Computed values

Task: estimate the MACE-MPA-0 (machine-learned potential) result for BeTeO4 (space group I-4).
Answer: elastic constant C44 28.44 GPa, Poisson's ratio (Hill average) 0.209, longitudinal speed of sound in a polycrystal 3.771 km/s, transverse speed of sound in a polycrystal 2.288 km/s and elastic Debye temperature 306.6 K

Task: estimate the Stillinger-Weber (force field) result for CdZnSSe (space group P3m1).
Answer: elastic constant C44 34.41 GPa, Poisson's ratio (Hill average) 0.266, longitudinal speed of sound in a polycrystal 4.838 km/s, transverse speed of sound in a polycrystal 2.734 km/s and elastic Debye temperature 314.6 K

Q: What does PET-OMat-S (machine-learned potential) give for IrCuNiAl3 (space group P4mm, no. 99)?
A: The elastic constant C44 is 106.5 GPa, the Poisson's ratio (Hill average) is 0.294, the longitudinal speed of sound in a polycrystal is 5.581 km/s, the transverse speed of sound in a polycrystal is 3.014 km/s and the elastic Debye temperature is 425.9 K.

Task: estimate the DFT (PBE) result for Pd.
Answer: elastic constant C44 63.15 GPa, Poisson's ratio (Hill average) 0.383, longitudinal speed of sound in a polycrystal 4.412 km/s, transverse speed of sound in a polycrystal 1.921 km/s and elastic Debye temperature 260.1 K
As measured, it has a C44 of 71.73 GPa (single crystal, 300 K), a Poisson's ratio of 0.39 (polycrystal, 295 K), a longitudinal speed of sound of 4372 m/s, or 4.372 km/s (polycrystal, 293 K), a transverse speed of sound of 1900 m/s, or 1.9 km/s (fcc) and a Debye temperature of 273 K (bulk value, not surface).